Calculated properties

1. MgWN₂ (P6̄m2): DFT-r2SCAN atomic volume 9.8 Å^3/atom
2. Mg₅InAl₉Te₂₀ (I4̄): r2SCAN+rVV10 atomic volume 32.6 Å^3/atom
3. full-Heusler Ni2HfSn (Fm-3m): DFT-r2SCAN atomic volume 15.1 Å^3/atom [observed: volume 15.19 Å³/atom (diffraction)]
4. WSeS (Pc): vdW-DF3-opt2 atomic volume 19.3 Å^3/atom
5. Ni11Mn3O16 (C2/m): r2SCAN+U atomic volume 9.8 Å^3/atom
6. NaBiNiWO₆ (Pc): r2SCANh atomic volume 11.9 Å^3/atom
7. CsThCuPo3 (Pnma): r2SCAN+rVV10 atomic volume 37.0 Å^3/atom
8. RbTlAt₄ (I4mm): r2SCAN+rVV10 atomic volume 47.6 Å^3/atom
9. NbV₃O₁₀ (P2₁): DFT-r2SCAN atomic volume 15.3 Å^3/atom
10. BaSrSc₆Ti₂Os₆Sb₂ (P4/nmm): DFT-r2SCAN atomic volume 21.1 Å^3/atom
11. Re₂Se₃S (P1̄): DFT-HSE06 atomic volume 22.9 Å^3/atom
12. magnesium aluminum oxide spinel: DFT-HSE06 atomic volume 9.4 Å^3/atom [observed: volume 9.45 Å³/atom (diffraction)]
13. Sc₆Hg₂B₁₀Bi (P3m1): DFT-PBEsol atomic volume 12.9 Å^3/atom
14. Sc₅C₂O₃ (C2/m): DFT-r2SCAN atomic volume 11.7 Å^3/atom
15. Ti₂BC (Pmma): DFT-r2SCAN atomic volume 10.6 Å^3/atom
16. Ho₂Zn(SO₄)₂(TeO₃)₂ (P1̄): DFT-r2SCAN atomic volume 13.4 Å^3/atom
17. Co₃CuGa₄ (Im3̄m): r2SCAN+rVV10 atomic volume 11.9 Å^3/atom
18. YFeGe₂ (P2₁/m), no spin: DFT-r2SCAN atomic volume 17.7 Å^3/atom
19. Mo3Ga2N (P4132): DFT-r2SCAN atomic volume 13.2 Å^3/atom
20. Pt₄CuAl (Cmmm): DFT-r2SCAN atomic volume 14.2 Å^3/atom
21. YbMgSi (Pnma): DFT-r2SCAN atomic volume 21.8 Å^3/atom
22. IrOs2O6 (Pnnm): DFT-r2SCAN atomic volume 10.6 Å^3/atom
23. erbium oxyorthosilicate (C2/c): DFT-r2SCAN atomic volume 12.5 Å^3/atom [observed: Er2SiO5 (P21/c): volume 12.28 Å³/atom (diffraction)]
24. aluminium (P4₁32): DFT-r2SCAN atomic volume 16.4 Å^3/atom [observed: Al (Fm-3m): volume 16.41 Å³/atom (diffraction)]
25. RbW₂O₅ (Pnma): DFT-r2SCAN atomic volume 14.9 Å^3/atom
26. Sn₃Se (Pmm2): r2SCAN+rVV10 atomic volume 27.3 Å^3/atom
27. silicon dicarbodiimide (P4̄n2): DFT-r2SCAN atomic volume 17.5 Å^3/atom
28. Ca₅In₂O₆ (R3̄m): DFT-r2SCAN atomic volume 15.4 Å^3/atom
29. KNdTe₂ (R3̄m): DFT-r2SCAN atomic volume 37.8 Å^3/atom [observed: volume 36.97 Å³/atom (diffraction)]
30. CuAg₃Au₂ (C2/m): DFT-r2SCAN atomic volume 16.4 Å^3/atom
31. Zr₂₀Sb₁₂N₃Te (P3̄1m): DFT-r2SCAN atomic volume 20.8 Å^3/atom
32. Ni₂TiRe₂TeO₁₄ (R3): r2SCAN+U+rVV10 atomic volume 13.3 Å^3/atom